Calculated properties

Calculations on Cu2FeSn in Amm2 with DFT-PBE yield a N(E_F) of 0.589 states/eV per atom, a spin polarization ratio near the Fermi energy of -34.53 % and a maximum site-projected spin moment of 2.365 μB. With PET-OMat-S (machine-learned potential), we obtain for Al4As3Sb in Amm2 a G_VRH of 35.53 GPa, a polycrystalline Young's modulus (Hill) of 89.32 GPa, a Voigt-Reuss-Hill Poisson ratio ν_VRH of 0.257, a H_V (empirical estimate) of 5.365 GPa, a longitudinal wave speed c_L in a polycrystal of 5.383 km/s and a polycrystalline shear wave velocity of 3.078 km/s. With DFT-PBE, we obtain for TaZrTe4 in P2/m (remark: doubtful: it includes the strain energy of another functional's geometry) a formation energy from the elements of -0.61 eV atom⁻¹. With DFT-PBEsol, we obtain for PtNiGeSi in Pmn21 (+3% uniaxial strain along [010], other dimensions held) a density of states within about 0.2 eV of the Fermi energy of 0.299 states/eV per atom, an energy relative to the unstrained structure of 8.396 meV/atom and a tension-positive uniaxial stress of 6.423 GPa. Calculations on EuVSe4 in I41/amd with DFT-r2SCAN yield a maximum site-projected spin moment of 6.277 μB. With DFT-PBE, we obtain for Pb2FeTeO6 in Fm-3m (remark: doubtful: it includes the strain energy of another functional's geometry) a formation energy from the elements of -0.95 eV atom⁻¹. Calculations on K4ZnCSe in R3m with DFT-PBE yield a volume of 32.1 Å^3/atom. Calculations on Ag3VO4 in C2/c (-0.75% biaxial strain in the (001) plane) with DFT-PBEsol yield a volume of 13.9 Å^3/atom. Experiment gives unstrained Ag3VO4 (C2/c) a volume of 14.58 Å³/atom (100 K, diffraction).